First-principles data

With band alignment in G0W0 (on r²SCAN's bands), we obtain for the (21-34) surface of Bi3InO6 (space group R-3) (remark: a learned potential puts a cut that couldn't be used 0.16 J/m² lower) an ionisation energy by G0W0 at the most stable face of 5.94 eV and an electron affinity by G0W0 of 2.36 eV.
With r²SCAN+rVV10, we obtain for the (010) surface plane of orthorhombic SnMgLi$_2$Se$_4$ (space group Pmn2$_1$) a surface energy of 0.30 J/m².
Calculations on hexagonal Fe$_3$Mn$_3$Nb$_2$Zr$_2$Si$_2$ (space group P$\bar{6}$m2) with r²SCAN yield a formation energy of -0.35 eV per atom.
Calculations on KCuGeS3 (space group P2221) with r²SCAN yield a computed band gap of 1.35 eV.
Calculations on Lu2ZnSe4 (space group P63mc) with r²SCAN+rVV10 yield a bulk modulus of 65 GPa.
Calculations on tetragonal Hf$_2$PbGeO$_8$ (space group I$\bar{4}$2m) with r²SCAN yield a formation energy of -2.55 eV per atom.
With r²SCAN, we obtain for the neutral point defect V$_{O}$ in spinel Ga$_2$MgO$_4$ (space group Fd$\bar{3}$m) a change of the net moment by a vacancy of 0.00 μB.
With r²SCAN, we obtain for the (101) surface plane of tetragonal In$_2$Cu$_9$Ca (space group P4/mbm) a work function of 4.13 eV.
With r²SCAN+D4, we obtain for pyrite-type CuTe$_2$ a density of 7.37 g/cm³, an energy above competing phases of 37 meV/atom and a states at Fermi level of 0.57 per eV per atom.
With r²SCAN, we obtain for CaGa2SiAs4 (space group I-42m) a density of 4.24 g/cm³, an energy above competing phases of 175 meV/atom and a cohesive energy of 3.42 eV/atom.
Calculations on hexagonal Ba$_5$As$_3$ (space group P6$_3$/mcm) with r²SCAN+rVV10 yield a volume of 36.9 Å³ per atom.
With r²SCAN, we obtain for orthorhombic Co$_3$MnWTiGe$_3$ (space group Pmn2$_1$) a volume of 14.4 Å³ per atom.
Calculations on Ca9In10Si12O48 (space group F222) with r²SCAN yield a bulk modulus of 141 GPa.
Calculations on hexagonal BeLaBaO$_3$F (space group P$\bar{6}$m2) with r²SCAN+rVV10 yield a volume of 16.1 Å³ per atom.
With r²SCAN+rVV10, we obtain for Na5In4I9 (space group I4/mmm) a density of 4.31 g/cm³, an energy above competing phases of 43 meV/atom and a cohesive energy of 2.64 eV/atom.
With HSE, we obtain for trigonal In$_3$SbSe$_3$ (space group P3m1) a computed band gap of 0.63 eV.
With G0W0@r²SCAN (with r²SCAN's spin-orbit coupling added), we obtain for monoclinic Sb$_2$SeS$_2$ (space group C2/m) a computed least direct gap by G0W0 with spin-orbit coupling of 1.91 eV and a computed excess of the least direct gap over the band gap by G0W0 with spin-orbit coupling of 0.21 eV.
With derived from a search for surface states (r²SCAN+rVV10), we obtain for tetragonal Al$_2$SrTe$_4$ (space group I422) a share of the crystal's semilocal gap that the face keeps of 100 %.
With r²SCAN, we obtain for trigonal CuTe (space group P$\bar{3}$m1) (without spin polarization) a volume of 24.5 Å³ per atom. When CuTe (Pmmn) is measured, the volume is 22.45 Å³/atom (diffraction).
Calculations on monoclinic Bi$_8$La$_6$O$_{21}$ (space group C2/m) with HSE yield a computed band gap of 3.18 eV.
With r²SCAN, we obtain for triclinic Nb$_{32}$FeBa$_3$O$_{56}$ (space group P1) a volume of 12.5 Å³ per atom.
With RPBE, we obtain for the (11$\bar{2}$1) surface plane of hexagonal CoMoP (space group P$\bar{6}$2m) an adsorption energy of whole N2 in RPBE of -0.60 eV.
Calculations on trigonal NiScB$_3$ (space group P3m1) with r²SCAN yield a density of 4.84 g/cm³, an energy above competing phases of 110 meV/atom, a cohesive energy of 5.99 eV/atom and a states at Fermi level of 0.32 per eV per atom.
Calculations on tetragonal HgB$_4$As$_4$S (space group I$\bar{4}$) with r²SCAN+rVV10 yield a bulk modulus of 108 GPa.